With HSE, we obtain for a (11-20) slab of Pb4CdS3Se2 in R3m (6.2 Å thick) a mean NN distance of 2.631 angstrom, an extent of the slab's atomic coordinates along the surface normal of 4.338 angstrom and a shortest nearest-neighbor distance of 2.425 angstrom.
Calculations on a (110) slab of ZrIr2Zn in Fm-3m (8.9 Å thick) with r2SCAN+SOC yield a γ_surf of 2.1 J/m^2.
Calculations on Mg3ZnAl in C2/m with GGA-PBEsol yield a softest optical mode frequency at q = 0 (negative if unstable) of 51.62 cm^-1.
With GAM, we obtain for a sheet of HfTe2 in R-3m (2 layers) an average DOS within approximately ±0.2 eV of the Fermi level of 0.260 states/eV per atom.
With SOGGA, we obtain for the (110) surface of CaZnIn4 in Cmcm (13.0 Å film) a calculated bandgap of 0.0 eV.
Calculations on Cd5Hg7S12 in Pm with GGA-PBEsol yield an average distance between Cd and its 4 nearest neighbours of 2.528 angstrom and an average distance between Hg and its 4 nearest neighbours of 2.548 angstrom.
With HISS, we obtain for monazite LaPO4 a calculated widest gap in the density of states around E_F of 8.494 eV and a calculated energy gap between occupied and unoccupied states of 8.494 eV. As measured, it has an optical gap of 8.0 eV (host exciton creation energy near 10 K).
With r²SCAN, we obtain for neutral V_{Pt} (site 1 of 4) in HfMoPt4Si6 in Pm (periodic cell with 24 atoms) a mean outward displacement of first-shell atoms from the defect site of 0.003 angstrom and a largest displacement of a host atom of 0.113 angstrom.
Calculations on BaRh4SO7 in Cm (small pair separation) with OFR2 (remark: doubtful) yield a net μ_spin per cell of 0.300 Bohr magnetons and a max. atomic spin moment m_s of 0.076 Bohr magnetons.
With HSEsol, we obtain for the (001) surface of RbO4I in I41/a (12.9 Å film) an E_vac − E_CBM of 4.3 eV.
Calculations on neutral V_{As} (8-fold site) in Sr2Ag4SbAs3 in P-4m2 (30-atom supercell, referenced to the pure elements) with WC (remark: doubtful: it includes the strain energy of another functional's geometry) yield a defect formation enthalpy ΔH_f of 0.6 eV.
Calculations on Se substituting for O in SbFeO2F2 in C2/c (1 in 12) with HSE yield a calculated widest gap in the density of states around E_F of 1.793 eV, a calculated energy gap between occupied and unoccupied states of 1.793 eV, a net μ_spin per cell of 0.000 Bohr magnetons and a max. atomic spin moment m_s of 4.224 Bohr magnetons.